Simulation summary

With rSCAN, we obtain for 2H-aluminum nitride (-3% biaxial strain in the (11-20) plane) a volume of 10 Å³/atom. When unstrained AlN (P63mc) is measured, the volume is 10.43 Å³/atom (diffraction).
Calculations on Sm$_2$CuS$_4$ in I4/mmm with PET-OMat-S (machine-learned potential) yield a volume of 21 Å³/atom.
Calculations on tetragonal calcium titanate (-1.2% biaxial strain in the (001) plane) with GGA-PBE yield a volume of 11 Å³/atom. In experiments on unstrained CaTiO3 (I4/mcm), the volume is 11.76 Å³/atom (298 K, diffraction).
With GGA-PBE, we obtain for CoPtPdNi in P4mm a volume of 13 Å³/atom.
With rigid-ion Morse (force field), we obtain for ordered Zr$_{0.25}$Ti$_{0.75}$O$_2$ in C222 (-1.5% biaxial strain in the (010) plane) a volume of 12 Å³/atom.
With GGA-PBEsol, we obtain for CuPt-ordered Ga2PAs in R3m a volume of 22 Å³/atom.
Calculations on ordered Sn$_{0.125}$Si$_{0.375}$Ge$_{0.5}$ in Pmm2 with GGA-PBEsol yield a volume of 23 Å³/atom.
With GGA-PBEsol, we obtain for rutile MoO2 in P42/mnm a volume of 11 Å³/atom. Experimentally, MoO2 (P42/mnm) has a volume of 11.02 Å³/atom (diffraction).
With DFT-LDA, we obtain for Pb$_2$CuIn in P4/mmm a volume of 23 Å³/atom.
With GGA-PBEsol, we obtain for Li$_2$SrNb$_2$Se$_7$ in I4/mmm a volume of 22 Å³/atom.
Calculations on beta-quartz silica with r²SCAN yield a volume of 14 Å³/atom. In experiments on it, the volume is 13.23 Å³/atom (diffraction).
Calculations on MnFePtCo$_9$ in P3m1 (+1% biaxial strain in the (0001) plane) with GGA-PBE yield a volume of 12 Å³/atom.
With MEAM (force field), we obtain for L11 PtCu (-1% biaxial strain in the (0001) plane) (remark: doubtful: it relaxed to a cell whose proportions differ from the given one's by over 8%) a volume of 14 Å³/atom.
Calculations on Cd2SeTe in R-3m with r²SCAN yield a volume of 26 Å³/atom.
Calculations on RuCo$_3$Si$_4$ in R3 (+1.5% biaxial strain in the (0001) plane) with CHGNet 0.3.0 (machine-learned potential) yield a volume of 12 Å³/atom.
With GGA-PBE, we obtain for Ta4WTi2C7 in Cm a volume of 11 Å³/atom.
Calculations on ordered Hg$_{0.8}$Zn$_{0.2}$S$_{0.4}$Se$_{0.6}$ in Imm2 with AM05 yield a volume of 27 Å³/atom.
Calculations on TaNiSi in F$\bar{4}$3m with r²SCAN yield a volume of 15 Å³/atom.
Calculations on RuAg in P4/mmm with GGA-PBEsol yield a volume of 15 Å³/atom.
With GGA-PBEsol, we obtain for CoZnSiO$_4$ in Imma (+1% biaxial strain in the (100) plane) a volume of 10 Å³/atom.
Calculations on L12 Pt3Fe in Pm-3m with GGA-PBE (remark: not the ground state) yield a volume of 15 Å³/atom. When it is measured, the volume is 14.42 Å³/atom (diffraction).
Calculations on beta-NiGa with PET-OMat-S (machine-learned potential) yield a volume of 12 Å³/atom. In experiments on NiGa (Pm-3m), the volume is 12.09 Å³/atom (diffraction).
Calculations on ordered Si$_{0.5}$Ge$_{0.5}$ in P$\bar{3}$m1 (+2.4% biaxial strain in the (11-20) plane) with r²SCAN yield a volume of 22 Å³/atom.
Calculations on ordered Si$_{0.5}$Ge$_{0.5}$O$_2$ in Cmmm with GGA-PBE yield a volume of 9 Å³/atom.